Computed values

crystal & space group & system & observed & theory & remark & result \\
\hline
Ag$_3$Cu$_3$Sn$_2$ & Pmm2 & under biaxial strain of +1% in the (001) plane & - & r²SCAN & - & lattice constant a 4.557 Å; lattice parameter b 5.948 Å; length of lattice vector c 4.935 Å; density 9.331 g/cc; ⟨d$_{NN}$⟩ 2.768 Å; shortest Sn nearest-neighbour distance 2.777 Å \\
delafossite PdCoO$_2$ & R$\bar{3}$m & -1.2% axial strain in the [11$\bar{2}$0] direction & unstrained PdCoO2 (delafossite 3R, R-3m): a = 2.831, c = 17.746 Å (hexagonal setting, powder X-ray diffraction) & GGA-PBE & - & lattice constant a 2.862 Å; length of lattice vector c 17.88 Å; density 7.815 g/cc; ⟨d$_{NN}$⟩ 1.933 Å; shortest Pd nearest-neighbour distance 2.013 Å; largest Pd–ligand distance in the first coordination shell 2.013 Å \\
K$_2$CuSb & Cmcm & under biaxial strain of -2% in the (001) plane & - & r²SCAN & - & lattice constant a 10.34 Å; lattice parameter b 7.738 Å; length of lattice vector c 6.364 Å; density 3.438 g/cc; ⟨d$_{NN}$⟩ 2.973 Å; shortest Sb nearest-neighbour distance 2.493 Å \\
Na$_3$InF$_6$ (sodium hexafluoroindate) & Fm$\bar{3}$m & at p = 5 GPa & - & GGA-PBEsol & - & lattice constant a 8.213 Å; density 3.571 g/cc; ⟨d$_{NN}$⟩ 2.206 Å; shortest In nearest-neighbour distance 2.024 Å; largest In–ligand distance in the first coordination shell 2.024 Å; volume change -8.525 % \\
KTi2TaO6 & P4mm & under 15 GPa pressure & - & GGA-PBE & not the ground state & lattice constant a 3.851 Å; length of lattice vector c 7.846 Å; density 5.877 g/cc; ⟨d$_{NN}$⟩ 1.987 Å; shortest K nearest-neighbour distance 2.654 Å; largest K–ligand distance in the first coordination shell 2.727 Å \\
Ti6CN5 & P2/m & - & - & GGA-PBEsol & - & lattice constant a 5.173 Å; lattice parameter b 2.982 Å; length of lattice vector c 7.311 Å; density 5.436 g/cc; ⟨d$_{NN}$⟩ 2.103 Å; cell angle beta (conventional cell) 90.03 deg \\
InPtZn & Imma & +1.2% uniaxial strain along [001] & - & GGA-PBEsol & - & lattice constant a 5.127 Å; lattice parameter b 5.447 Å; length of lattice vector c 7.234 Å; density 12.34 g/cc; ⟨d$_{NN}$⟩ 2.724 Å; shortest Pt nearest-neighbour distance 2.602 Å \\
MgGeO$_3$ (magnesium metagermanate) & Cm & +1% axial strain in the [100] direction & unstrained MgGeO3 (ilmenite, R-3): density = 4.97 g/cm³ & r²SCAN & - & lattice constant a 12.53 Å; lattice parameter b 2.965 Å; length of lattice vector c 5.983 Å; density 4.466 g/cc; ⟨d$_{NN}$⟩ 1.826 Å; shortest O nearest-neighbour distance 1.718 Å \\
SiGe$_5$N$_8$ & Pm & under biaxial strain of +0.75% in the (010) plane & - & r²SCAN & - & lattice constant a 8.028 Å; lattice parameter b 3.042 Å; length of lattice vector c 8.044 Å; density 4.908 g/cc; ⟨d$_{NN}$⟩ 1.810 Å; shortest Si nearest-neighbour distance 1.744 Å \\
In$_5$PAs$_4$ & Cm & under biaxial strain of -3% in the (001) plane & - & r²SCAN & - & lattice constant a 13.80 Å; lattice parameter b 4.165 Å; length of lattice vector c 10.57 Å; density 5.565 g/cc; ⟨d$_{NN}$⟩ 2.578 Å; shortest As nearest-neighbour distance 2.600 Å \\
SnGeO$_2$ & P4/nmm & - & - & rev-vdW-DF2 & - & lattice constant a 3.730 Å; length of lattice vector c 9.223 Å; density 5.781 g/cc; ⟨d$_{NN}$⟩ 2.165 Å \\
FeSb & Cmcm & +1% biaxial strain in the (001) plane & unstrained FeSb (hexagonal, P63/mmc): density = 8.05 g/cm³ (X-ray diffraction) & GGA-PBEsol & - & lattice constant a 4.005 Å; lattice parameter b 6.880 Å; length of lattice vector c 4.943 Å; density 8.661 g/cc; ⟨d$_{NN}$⟩ 2.542 Å; shortest Fe nearest-neighbour distance 2.472 Å \\